DFT results

Within PET-OMAD-S+D3(BJ) (machine-learned potential), CdZn3Se2Te2 in Cmm2 is found to have a shear modulus (Hill average) of 21.18 GPa, a Young's modulus (Hill average) of 56.57 GPa, a Poisson's ratio (Hill average) of 0.335, a longitudinal speed of sound in a polycrystal of 3.825 km/s, a transverse speed of sound in a polycrystal of 1.904 km/s and an elastic Debye temperature of 215.7 K. Within MACE-MPA-0 (machine-learned potential), Al is found to have a shear modulus (Hill average) of 27.56 GPa, a Young's modulus (Hill average) of 74.34 GPa, an elastic constant C11 of 115.0 GPa, an elastic constant C12 of 65.06 GPa, an elastic constant C44 of 29.43 GPa and a Poisson's ratio (Hill average) of 0.348. Experiment gives it a shear modulus of 27.2 GPa (A1 (fcc), polycrystal), a Young's modulus of 69 GPa (wire), a C11 of 108 GPa (fcc, single crystal, 298 K), a C12 of 62 GPa (fcc), a C44 of 28.5 GPa (single crystal, 293 K, ultrasonic) and a Poisson's ratio of 0.33 (>99.5% pure). Ba₃SrSi₄N₈ in Cm, #8 was studied in PET-MAD-S 1.6 (machine-learned potential), where its shear modulus (Hill average) equals 34.40 GPa, its Young's modulus (Hill average) equals 92.58 GPa, its highest zone-centre vibration of the computed cell equals 1082 cm⁻¹, its energy of mixing from BaSiN2 and SrSiN2 in the Cmce structure equals 8.482 meV/atom, its Poisson's ratio (Hill average) equals 0.346 and its longitudinal speed of sound in a polycrystal equals 5.380 km/s. Within PBEsol, BN in F4̄3m, #216 is found to have a shear modulus (Hill average) of 388.2 GPa, a Young's modulus (Hill average) of 872.0 GPa, an elastic constant C11 of 792.2 GPa, an elastic constant C12 of 182.2 GPa, an elastic constant C44 of 456.2 GPa and a Poisson's ratio (Hill average) of 0.123. Experiment gives it a shear modulus of 405 GPa (cubic, polycrystal, 298 K), a Young's modulus of 850 GPa (cubic, polycrystal, bulk, 100 nm indent depth, nanoindentation), a C11 of 820 GPa, a C12 of 190 GPa, a C44 of 480 GPa (cubic) and a Poisson's ratio of 0.15 (cubic). Within PBE, In₄SbAsP₂ in P4̄2m, #111 (remark: doubtful) is found to have a shear modulus (Hill average) of 21.54 GPa, a Young's modulus (Hill average) of 56.39 GPa, a Poisson's ratio (Hill average) of 0.309, a Vickers hardness (empirical estimate) of 3.253 GPa, a longitudinal speed of sound in a polycrystal of 3.935 km/s and a transverse speed of sound in a polycrystal of 2.069 km/s. Pb₄SSeTe₂ in R3m, #160 was studied in SevenNet-l3i5 (machine-learned potential), where its shear modulus (Hill average) equals 21.16 GPa, its Young's modulus (Hill average) equals 54.47 GPa, its elastic constant C11 equals 68.82 GPa, its elastic constant C12 equals 25.63 GPa, its elastic constant C13 equals 33.68 GPa and its elastic constant C33 equals 60.10 GPa. Within MACE-MPA-0+D3(BJ) (machine-learned potential), Al₂In₂GaP₅ in Pm, #6 is found to have a shear modulus (Hill average) of 39.70 GPa, a Young's modulus (Hill average) of 103.7 GPa, a highest zone-centre vibration of the computed cell of 434.3 cm⁻¹ and an energy of mixing from In4GaP5 and Al4GaP5 in the R3m structure of 3.417 meV/atom. SrCd3F8 in Pm-3m was studied in PET-MAD-S 1.6 (machine-learned potential), where its shear modulus (Hill average) equals 29.38 GPa, its Young's modulus (Hill average) equals 80.32 GPa, its highest zone-centre vibration of the computed cell equals 399.5 cm⁻¹, its energy of mixing from CdF2 and SrF2 in the Fm-3m structure equals 16.98 meV/atom, its Poisson's ratio (Hill average) equals 0.367 and its longitudinal speed of sound in a polycrystal equals 4.898 km/s. Within PET-OMat-S (machine-learned potential), Fe₂MoNi₂ in C2/m, #12 is found to have a shear modulus (Hill average) of 66.95 GPa, a Young's modulus (Hill average) of 179.7 GPa, a highest zone-centre vibration of the computed cell of 277.2 cm⁻¹, an energy of mixing from Fe3Ni2 and Mo3Ni2 in the C2/m structure of 66.85 meV/atom, a Poisson's ratio (Hill average) of 0.342 and a longitudinal speed of sound in a polycrystal of 5.578 km/s. 3C-SiC in F-43m was studied in MACE-MPA-0 (machine-learned potential), where its shear modulus (Hill average) equals 159.0 GPa, its Young's modulus (Hill average) equals 383.5 GPa, its energy of mixing from C and Si in the Fd-3m structure equals -277.9 meV/atom, its Poisson's ratio (Hill average) equals 0.206, its longitudinal speed of sound in a polycrystal equals 11.66 km/s and its transverse speed of sound in a polycrystal equals 7.099 km/s. In experiments on SiC (F-43m), the shear modulus is 192 GPa (zinc blende (3C, beta), quoted earlier experiment), the Young's modulus is 430 GPa (β, cubic), the Poisson's ratio is 0.21 (β, ceramic) and the longitudinal speed of sound is 11.2 km/s (cubic). In experiments on SiC (phase not stated), the transverse speed of sound is 7.27 km/s. SnSiO4 in Pmmm was studied in PBEsol, where its shear modulus (Hill average) equals 113.4 GPa, its Young's modulus (Hill average) equals 291.8 GPa, its Poisson's ratio (Hill average) equals 0.287, its longitudinal speed of sound in a polycrystal equals 8.123 km/s, its transverse speed of sound in a polycrystal equals 4.441 km/s and its elastic Debye temperature equals 681.0 K. Hf₅TiCr₂N₈ in I4/mmm, #139 was studied in PET-OMat-S (machine-learned potential), where its shear modulus (Hill average) equals 133.1 GPa, its Young's modulus (Hill average) equals 338.7 GPa, its highest zone-centre vibration of the computed cell equals 639.4 cm⁻¹, its energy of mixing from Ti3CrN4 and Hf3CrN4 in the P4/mmm structure equals 4.224 meV/atom, its Poisson's ratio (Hill average) equals 0.273 and its longitudinal speed of sound in a polycrystal equals 6.219 km/s.